At the r²SCAN+rVV10 level, MgAs₂O₆ in P3̄1m, trigonal shows a mean atomic volume of 9.9 Å3/atom.

According to r²SCAN, a (011̄5)-oriented surface of lithium cadmium oxide Li₂Cd₂O₃ in R3̄m, rhombohedral has a surface energy γ of 0.71 J/m^2.

At the GGA-PBEsol level, a (101̄4)-oriented surface of platinum silver arsenide Pt₉Ag₁₇As in R3m, rhombohedral shows a surface energy γ of 1.37 J/m^2.

According to HSE, the magnesium bismuth antimonide Mg₃BiSb in P3m1, trigonal has a mean atomic volume of 26.9 Å3/atom.

At the r²SCAN+rVV10 level, the magnesium zinc chromium telluride Mg₂₄Zn₇CrTe₃₂ in P4̄2m, tetragonal shows a compression modulus of 41 GPa.

According to r²SCAN, a (114)-oriented surface of La₃Pd₄Ga₄ intermetallic in Immm, orthorhombic has a work function φ of 3.64 eV.

At the r²SCAN+rVV10 level, the tetragonal CaTiO₃ (110) surface in I4/mcm, tetragonal shows a surface energy γ of 1.44 J/m^2.

According to RPBE, a (100)-oriented surface of SrAg₄In₈ intermetallic in I4/mmm, tetragonal (remark: relaxed again to a volume 9% larger than its try's) has an E_ads(H) from RPBE of 0.20 eV.

According to r²SCAN, Ru₂Ir₅ intermetallic in R3̄m, rhombohedral has a density of 19.67 g/cm^3, an energy relative to competing phases of 69 meV atom⁻¹, an atomization energy per atom of 6.84 eV per atom and a DOS at the Fermi level of 0.99 per eV per atom.

At the DD-RSH-CAM level, cryolite-type Na₃InF₆ shows a computed electronic band gap from the dielectric-dependent range-separated hybrid DD-RSH-CAM of 12.21 eV.

At the r²SCAN, against HSE06's band edges level, In_Ti in titanium tin oxide Ti₂Sn₃O₁₀ in Cmm2, orthorhombic shows an acceptor ionization energy ΔE_A from the valence band edge of 0.54 eV and an ionization energy of the deepest defect level, measured from the nearer band edge of 0.54 eV.

At the r²SCAN level, a (120)-oriented surface of lutetium gallium nitride LuGaN₂ in Pna2₁, orthorhombic shows a surface energy γ of 1.59 J/m^2.

At the r²SCAN level, the cerium osmium silicide Ce₂OsSi in R3m, rhombohedral shows a magnetic moment per atom of 0.00 μB per atom.

At the r²SCAN+rVV10 level, the barium magnesium germanide BaMg₂Ge₂ in I4/mmm, tetragonal shows a mean atomic volume of 24.4 Å3/atom. Measurements on it find a volume of 24.71 Å³/atom (diffraction).

According to PBE0, the beryllium titanium fluoride BeTiF₆ in Fm3̄m, cubic (NSP calculation) has a computed E_g of 7.30 eV.

At the r²SCAN level, zinc-blende ZnO (NSP calculation) shows a density of 5.73 g/cm^3 and an atomization energy per atom of 3.78 eV per atom. In the lab, ZnO (P63mc) shows a density of 5.61 g/cm³ (theoretical density) and a cohesive energy of 3.78 eV per atom (heats of formation).

At the r²SCAN level, a (114)-oriented surface of titanium niobium boride TiNb₂B₄ in Immm, orthorhombic shows a surface energy γ of 3.26 J/m^2.

At the r²SCAN+rVV10 level, a (010)-oriented surface of bismuth niobium oxide BiNbO₄ in Pbcn, orthorhombic shows an E_vac − E_CBM (semilocal DFT) of 3.13 eV and an ionisation potential from a semi-local functional of 5.96 eV.

At the r²SCAN level, the magnesium aluminum tin nitride MgAl₂SnN₄ in Pmn2₁, orthorhombic shows a G-modulus of 93 GPa and a Young's modulus E of 236 GPa.

At the a search for surface states (r²SCAN+rVV10) level, the copper magnesium indium telluride CuMgInTe₃ in Cm, monoclinic (remark: may differ on a face or cut of like energy) shows a computed energy depth to which empty surface states extend into the bandgap of 0.00 eV, a computed in-gap extent of occupied surface states above the bulk VBM of 0.00 eV and a computed total in-gap energy width of surface states of 0.00 eV.

According to r²SCAN, YThZn₁₇ intermetallic in R3m, rhombohedral has a mean atomic volume of 15.7 Å3/atom.

According to r²SCAN, the yttrium scandium oxide Y₂Sc₂O in P4/mmm, tetragonal has an elongation of the crystal's equilibrium form of 1.06, a flatness of the Wulff construction of 1, a proportion of the equilibrium particle surface occupied by the dominant facet type of 30 %, a Wulff-averaged surface energy of 1.18 J/m^2, a formation energy of a 5 nm nanoparticle of -1.007 eV per atom and a sphericity of the Wulff shape of 0.95.

According to r²SCAN, Ga4SnO8 in C2/m has an E_f of -2.01 eV per atom.

According to r²SCAN+rVV10, the niobium tungsten selenide Nb₄WSe₁₀ in R3m, rhombohedral has a density of 6.75 g/cm^3, an energy relative to competing phases of 13 meV atom⁻¹, an atomization energy per atom of 5.08 eV per atom and a DOS at the Fermi level of 0.32 per eV per atom.